Simulation summary

LiAg3Mn2O6 (#12) by r2SCAN+U => volume 11 Å³ per atom
BaS2 (#15) by DFT (PBE) => net magnetic moment 0.0 μB per atom
MnSe (#164) by hybrid DFT (HSE06) => computed least direct gap 3.17 eV [measured: MnSe (F-43m): band gap 3.4 eV (film)]
Li2VAs2 (P-3m1) by DFT (r2SCAN) (remark: the magnetic order is undecided) => net magnetic moment 0.3 μB per atom
RbNdTe4 (P4/nbm) by DFT (r2SCAN) => volume 37 Å³ per atom [measured: volume 36.10 Å³/atom (diffraction)]
TaO2Cl (#63) by DD-r2SCANH with spin-orbit coupling => computed band gap 4.7 eV
Sc6Co16Si7 (Fm-3m) by DFT (r2SCAN) => formation energy -0.5 eV per atom
Ta4Cu3Al3Si2 (#38) by DFT (PBE) => density 10.12 g/cm³, cohesive energy 5.55 eV/atom, states at Fermi level 0.22 per eV per atom
MnO2 (#12), element: Li by r2SCAN+U => mean voltage of filling it with Li 3.38 V, capacity on filling it with Li 120 mAh/g
TiVF6 (Fm-3m) by DFT (PBE) => density 2.94 g/cm³, energy above competing phases -43 meV/atom, cohesive energy 5.36 eV/atom
TmNi2Si2 (#139) by DFT (PBE) => volume 15 Å³ per atom
NaLu2HF6 (#5) by hybrid DFT (HSE06) => net magnetic moment 0.0 μB per atom